First-principles data

| Compound | Space group | System | expt. | Theory | Result |
|---|---|---|---|---|---|
| LiMn31Si8B12 | Pm | - | - | r²SCAN | density 6.06 g/cm³; energy above competing phases 81 meV/atom; cohesive energy 4.41 eV/atom; states at Fermi level 0.43 per eV per atom |
| GaTiTe | P4/nmm | (001) surface | - | the study of adsorption in HSE06+D4 (starting from r2SCAN's structures) | adsorption energy of Cl by HSE06+D4 -0.21 eV |
| Al2WO6 | P42/mnm | - | - | r²SCAN | Fröhlich coupling α of the electrons 2.23; binding of the electrons' large polaron 216.6 meV; mass of the electrons' large polaron 1.675 mₑ; Fröhlich coupling α of the holes 2.69; binding of the holes' large polaron 264.8 meV; mass of the holes' large polaron 2.927 mₑ |
| Sc12Co2OsSnSi2 | Immm | - | - | r²SCAN | volume 20.1 Å³ per atom |
| W3Al2Si4 | C2 | - | - | r²SCAN | shear modulus 155 GPa; Young's modulus 376 GPa |
| Ca3Pb4S7 | R3 | carriers: holes | - | HSE | hole mass in HSE06, in the lightest direction 0.49 mₑ; hole mass in HSE06, in the heaviest direction 0.60 mₑ; assured density-of-states mass of the holes in HSE06 0.78 mₑ; complexity factor of the holes in HSE06 2.3; assured complexity factor of the holes in HSE06 1.6; least vertical distance from the holes' band to the next, near its edge, in HSE06 0.27 eV |
| takedaite (calcium orthoborate) | - | - | - | PBEsol, at the ground state's structure | estimated depth of Ce³⁺'s 5d level below the conduction band 1.06 eV |
| Ti2Ru4SnSi | P4/mmm | - | - | r²SCAN | net magnetic moment 0.00 μB per atom |
| half-Heusler VCoGe | - | - | - | r²SCAN | density 7.41 g/cm³; cohesive energy 4.80 eV/atom |
| RbSrAuTe | P4/mmm | face: (0 0 1) | - | r2SCAN+rVV10 | mean surface energy of the equilibrium shape 0.30 J/m²; flatness of the equilibrium shape 1.38; elongation of the equilibrium shape 1; formation energy of a 5 nm particle -0.919 eV per atom; share of the equilibrium shape on {001} 37 % |
| YSc2TlN | P4/mmm | - | - | r²SCAN | net magnetic moment 0.00 μB per atom |
| Zr3Ni3As4 | I-43d | - | - | r2SCAN+rVV10 | bulk modulus 154 GPa |
| Zr3Ti7Si6 | P-62m | - | - | r²SCAN | calculated band gap 0.00 eV |
| Nd2NI3 | C2/m | - | - | vdW-DF-cx | volume 31.9 Å³ per atom |
| PtZn3 | P63/mmc | - | - | r²SCAN | volume 14.0 Å³ per atom |
| Cu2WO4 | Cmc21 | - | Cu2WO4 (P1): volume = 12.58 Å³/atom (diffraction) | r2SCAN+U | volume 13.1 Å³ per atom |